Simulation summary

When AgIO3 (Pca21) is measured, the band gap is 3.4 eV (approximate value). Within r2SCANh, silver iodate (AgIO3) (space group Pca21) (r2SCAN+rVV10 optimized structure) is found to have a calculated minimum direct band gap of 3.60 eV.

Experiment gives TbO2 (Fm-3m) an optical gap of 2.0 eV (for charge transfer from O 2p to Tb 4f, at an unstated temperature, by diffuse reflectance). fluorite terbium dioxide (space group Fm-3m) (valence configuration includes 4f) was studied in r2SCAN+rVV10, where its calculated minimum direct band gap equals 1.16 eV.

In experiments on Mg10Si3O14(OH)4 (superhydrous B, Pnnm), the bulk modulus is 153.83 GPa (Hill average of single-crystal elastic constants). Within vdW-DF3-opt2, Mg10Si3O14(OH)4 (space group Pnn2) is found to have a bulk modulus K of 144 GPa.

Measurements on NaBa2Cu3S5 (C2/m) find a volume of 21.12 Å³/atom (150 K, diffraction). NaBa2Cu3S5 (space group C2/m) was studied in SCAN, where its mean atomic volume equals 21.2 Å^3/atom.

Within HSE, cesium manganese bromide (CsMnBr3) (space group P63/mmc) is found to have a ΔE_f of -1.63 eV/atom.

Measurements on Tl2Ba2CaCu2O8 (I4/mmm) find a Debye temperature of 250 K (calorimetric, low-temperature limit, approximate). Within AM05, Tl-2212 (Tl-2212) is found to have a longitudinal wave velocity v_l of 4.45 km/s, a shear wave velocity of 2.48 km/s and a θ_Debye of 334 K.

Within HSE, GaCl3 (space group C2/m) is found to have a calculated minimum direct band gap of 5.85 eV.

ilmenite-type cobalt(II) titanate was studied in rev-vdW-DF2 (remark: the same as without the splitting, since it is a metal in rev-vdW-DF2), where its frequency of the highest optical mode at Γ with LO–TO splitting equals 645 cm⁻¹.

As measured, TmPO4 (I41/amd) has a Young's modulus of 162 GPa (polycrystal, 98% dense) and a Poisson's ratio of 0.303 (polycrystal, 98% dense). Within rev-vdW-DF2, xenotime thulium phosphate is found to have a polycrystalline shear modulus G of 71.7 GPa, an effective isotropic Young modulus Y of 187 GPa, a Poisson coefficient ν in the isotropic approximation of 0.302, an elastic stiffness coefficient c11 of 299 GPa, an elastic stiffness coefficient c12 of 32.5 GPa and an elastic stiffness coefficient c13 of 101 GPa.

When PbMoO4 (I41/a) is measured, the C33 is 91.7 GPa (single crystal), the C44 is 26.7 GPa (wulfenite, 298 K) and the C66 is 35.4 GPa (wulfenite, single crystal, 298 K). Within BLYP, wulfenite (lead molybdate) (space group I41/a) is found to have an elastic stiffness coefficient c33 of 77.7 GPa, an elastic stiffness coefficient c44 of 20.4 GPa and an elastic stiffness coefficient c66 of 27.7 GPa.

Measurements on CaAl4O7 (C2/c) find a formation enthalpy of -4004 kJ/mol (298 K). Within revTPSS, grossite calcium dialuminate is found to have a ΔE_f of -3.07 eV/atom.

Within optB86b-vdW, vacancy-ordered double perovskite cesium tellurium bromide (space group Fm-3m) is found to have a calculated minimum direct band gap of 2.14 eV.

In the lab, Ti3GeC2 (P63/mmc) shows a highest zone-centre phonon of 664 cm⁻¹ (highest Raman-active mode, A1g, Raman spectroscopy). Within AM05, Ti3GeC2 (space group P63/mmc) (remark: without LO-TO splitting) is found to have a highest optical phonon frequency at Γ of 681 cm⁻¹.

In experiments on BeAl2O4 (Pnma), the bulk modulus is 242 GPa (high-pressure X-ray diffraction). Within MS2, olivine-type beryllium aluminate is found to have a bulk modulus K of 234 GPa.

Within OFR2, full-Heusler Ni2ZrSn is found to have a ΔE_f of -0.51 eV/atom.

spinel ZnCr2Se4 was studied in r2SCAN+D4, where its ΔE_f equals -0.89 eV/atom.

Experiment gives LaTi2Al20 (Fd-3m) a = 14.771 Å (298 K, diffraction). LaTi2Al20 (space group Fd-3m) was studied in SCAN, where its lattice parameter a equals 14.641 Å.

As measured, SnO (P4/nmm) has a formation enthalpy of -286 kJ/mol (tetragonal). Within BEEF-vdW, alpha-SnO (space group P4/nmm) is found to have a ΔE_f of -1.31 eV/atom.

Experiment gives Pt5Se4 (P21/c) a = 6.584, b = 4.602, c = 11.1 Å (single crystal, X-ray diffraction, on the paper's own axes). luberoite (Pt5Se4) was studied in vdW-DF-cx, where its lattice parameter a equals 6.583 Å, its b lattice parameter equals 4.644 Å, its c-axis length equals 11.163 Å and its beta equals 101.25 degrees.

In experiments on Mn3Si (Fm-3m), a = 5.722 Å (cubic DO3 (ordered Fe3Al type), powder X-ray diffraction). Within optB88-vdW, Mn3Si (space group Fm-3m) is found to have a lattice parameter a of 5.620 Å.

cubic Cs2KMnF6 was studied in vdW-DF2, where its ΔE_f equals -3.03 eV/atom.

Measurements on SnF4 (I4/mmm) find a = 4.048, c = 7.93 Å (SnF4 type). SnF4 (space group I4/mmm) was studied in r²SCAN, where its lattice parameter a equals 4.073 Å and its c-axis length equals 7.849 Å.

titanium(IV) chloride (TiCl4) (space group P21/c) was studied in r2SCAN0, where its calculated minimum direct band gap equals 5.89 eV.

Measurements on ZnFe2O4 (Fd-3m) find an optical gap of 1.9 eV (spinel, indirect). normal spinel zinc ferrite (at the r2SCAN+U geometry) was studied in HSE, where its calculated electronic band gap equals 2.86 eV.

In experiments on Rh2FeSn (I4/mmm), the saturation moment per atom is 0.76 μB (tetragonally distorted Heusler, from low-field study). tetragonal Heusler Rh2FeSn was studied in GGA-PBEsol, where its net magnetization equals 0.95 Bohr magnetons per atom.

In experiments on PrNi (Cmcm), a = 3.831, b = 10.543, c = 4.369 Å (diffraction, on the paper's own axes). PrNi (space group Cmcm) was studied in GGA-PBE, where its lattice parameter a equals 3.892 Å, its b lattice parameter equals 10.749 Å and its c-axis length equals 4.330 Å.

Ba3NiSb2O9 (space group P63mc) was studied in PBE0, where its calculated electronic band gap equals 3.26 eV.

wurtz-stannite Cu2MgSiS4 was studied in BLYP, where its ΔE_f equals -0.77 eV/atom.

Experiment gives ZnWO4 (P2/c) a refractive index of 2.2. Within BLYP, wolframite-type zinc tungstate (remark: of the electrons alone, at long wavelengths) is found to have a refr. index of 2.26 and a birefringence of 0.209.

Within GGA-PBE, praseodymium aluminate (PrAlO3) (space group R-3c) is found to have a ΔE_f of -3.20 eV/atom.

Within AM05, K2Sn2S5 (space group C2/c) is found to have a calculated minimum direct band gap of 1.74 eV.

As measured, ZnCr2S4 (Fd-3m) has a bulk modulus of 96 GPa (300 K, synchrotron powder XRD in a diamond anvil cell with helium). spinel zinc thiochromite (space group Fd-3m) was studied in revTPSS, where its bulk modulus K equals 91 GPa.